DFT results

| Formula | Space group | System | experiment | Functional | Remark | Result |
|---|---|---|---|---|---|---|
| Dy2MnPdO6 | P21/c | - | - | r2SCAN+U | 4f moments left out | largest atom-resolved magnetic moment 2.70 μB; magnetisation μ<sub>0M</sub> 0.00 T; E(lowest non-FM order) − E(FM) -1 meV per magnetic atom |
| monoclinic ThTa<sub>2</sub>O<sub>7</sub>(11-1) slab | C2/m | - | - | r2SCAN+rVV10 | - | surface energy σ 1.23 J m-2 |
| indium monoarsenide | - | temperature: 600 | - | r2SCAN+rVV10 | - | phonon thermal conductivity κ<sub>ph</sub> in the direction where it is highest, from the Boltzmann equation with r2SCAN at 600 K 10.71 W/m·K; lattice contribution to the thermal conductivity at 600 K (directional average, single isotope per element, r2SCAN + BTE) 10.72 W/m·K; r2SCAN BTE 4ph share of heat-carrying phonon scattering at T = 600 K 34.9 %; thermal-conductivity-weighted median phonon mean free path at 600 K from r2SCAN BTE calculations 182.0 nm; phononic thermal conductivity κ<sub>ph</sub> parallel to the crystallographic a axis at 600 K from the BTE at the r2SCAN level 10.71 W/m·K; b-axis κ<sub>l</sub> at T = 600 K obtained by solving the BTE with the r²SCAN functional 10.71 W/m·K |
| hexagonal magnesium diboride | - | - | volume 9.68 Å³/atom (diffraction) | GGA-PBEsol | - | volume 9.5 Å³/atom |
| Ba7Pd5 | C2/m | - | - | PBEsol with the coupling to phonons | - | Sommerfeld coefficient 17.12 mJ/(mol K²) |
| perovskite MnVO<sub>3</sub> | - | - | - | harmonic phonons (r2SCAN+U, with PBEsol+U's Born charges) | - | r2SCAN+U frequency of the lowest zone-center optical mode (imaginary reported as negative) 85 1/cm; highest Γ-point phonon frequency without LO-TO splitting (r2SCAN+U) 742 1/cm; minimum phonon frequency over cell-doubling q-points calculated with r2SCAN+U (negative values indicate imaginary modes) 80 1/cm; r2SCAN+U most negative phonon frequency (0 if no imaginary modes) 0 1/cm; phonon ω<sub>max</sub> (r2SCAN+U) 745 1/cm; centroid of the r2SCAN+U phonon DOS 345 1/cm |
| CuPS | Pnma | - | - | r2SCAN+rVV10 | - | volume 17.1 Å³/atom |
| tetragonal CuBe<sub>2</sub>GaS<sub>4</sub> | I-42m | - | - | r2SCAN's bands fitted to HSE06's (with spin-orbit coupling) | - | E<sub>g</sub> of the adopted band structure in HSE06 with spin-orbit interaction 3.40 eV |
| monoclinic YBiO<sub>4</sub> | P2/c | - | - | r²SCAN | - | volume 13.2 Å³/atom |
| tetragonal ordered Mg<sub>0.5</sub>Hg<sub>0.5</sub>Te | I-42d | temperature: 300, mass of: Hg, mass: 24.3 | - | Boltzmann equation in r2SCAN+rVV10, with Hg's mass set to 24.3 | - | off-diagonal share of the phonon thermal conductivity at 300 K from r2SCAN Boltzmann transport with one atomic species assigned a different mass 7.54 %; Γ<sub>4ph</sub>/Γ<sub>total</sub> of heat-carrying phonons at 300 K (r2SCAN, BTE, mass of one element changed) 34.9 %; mean free path above which phonons carry half of the heat at 300 K (Boltzmann transport equation, r²SCAN, altered mass for one element) 42.9 nm; κ<sub>L</sub> along a at 300 K (BTE, r2SCAN, one element's mass modified) 1.93 W/m·K; r2SCAN lattice thermal conductivity κ<sub>lat</sub> in the b direction at 300 K from the Boltzmann transport equation with one element's mass altered 1.93 W/m·K; lattice thermal conductivity along the c axis at 300 K (BTE, r2SCAN, one element's mass modified) 1.73 W/m·K |
| tetragonal Cu<sub>2</sub>CdO<sub>4</sub>(110) slab | I4<sub>1</sub>/a | - | - | r2SCAN+U+rVV10 | may be polar | surface energy σ 1.72 J m-2 |
| tetragonal MnIrO<sub>4</sub> | I4<sub>1</sub>md | temperature: 300 | - | HSE | - | HSE06-BTE ratio of four-phonon to total scattering for heat-conducting modes at T = 300 K 2.0 %; Λ<sub>50</sub> at 300 K (phonon BTE, HSE06) 184.6 nm |
| trigonal barium zinc tantalum oxide | P-3m1 | - | - | HSE | - | calculated lowest direct bandgap 5.17 eV |
| monoclinic La<sub>5</sub>Mo<sub>2</sub>O<sub>12</sub> | C2 | - | - | r2SCAN+U | - | ΔE<sub>f</sub> -3.28 eV per atom |
| cubic Sc<sub>6</sub>Ni<sub>16</sub>Ge<sub>7</sub> | Fm-3m | - | - | r2SCAN+rVV10 | - | incompressibility 167 GPa |
| tetragonal CuAl<sub>3</sub>As<sub>2</sub>Se<sub>2</sub> | P-4m2 | - | - | r²SCAN | - | average sound velocity v<sub>m</sub> 3.27 km s⁻¹; longitudinal sound velocity along the fastest direction 5.74 km s⁻¹; slowest speed of sound in any crystal direction 2.39 km s⁻¹; longitudinal acoustic impedance of the polycrystalline aggregate 22.8 MRayl; Cahill minimum thermal conductivity κ<sub>min</sub> at 300 K 0.73 W/m·K |
| monoclinic Cu<sub>2</sub>MnTe<sub>3</sub> | P2<sub>1</sub>/m | - | - | r2SCAN, with independent particles | - | k<sub>film</sub>(248 nm) 1.73; 248 nm refractive index (RI) of the film 2.41 |
| triclinic Ca<sub>4</sub>Ti<sub>3</sub>SnSi<sub>4</sub>O<sub>20</sub> | P-1 | - | - | HSE | - | calculated electronic band gap E<sub>g</sub> with SOC included 4.95 eV |
| tetragonal NiIr<sub>3</sub> | I4/mmm | - | - | r2SCAN+rVV10 | - | total magnetic moment per atom 0.31 μB/atom |
| Mg3TeO6 | R-3 | - | - | HSE | - | lattice thermal conductivity along the most conductive direction at 300 K from the Boltzmann transport equation with HSE06 7.56 W/m·K |
| ilmenite-type silver bismuthate | - | - | - | r²SCAN | - | total magnetic moment per atom 0.00 μB/atom |
| tetragonal Tl<sub>2</sub>CdGeTe<sub>4</sub> | I-42m | - | - | HSE | - | calculated band gap 0.94 eV |
| tetragonal ScTi<sub>3</sub>As<sub>2</sub> | I4mm | - | - | r²SCAN | - | ρ 5.55 g/cc; signed distance to the hull of all other phases (positive above) 11 meV/atom; DOS(E<sub>F</sub>) 0.46 per eV per atom |
| orthorhombic lanthanum yttriate(001) slab | Pnma | - | - | r²SCAN | - | surface energy σ 1.17 J m-2 |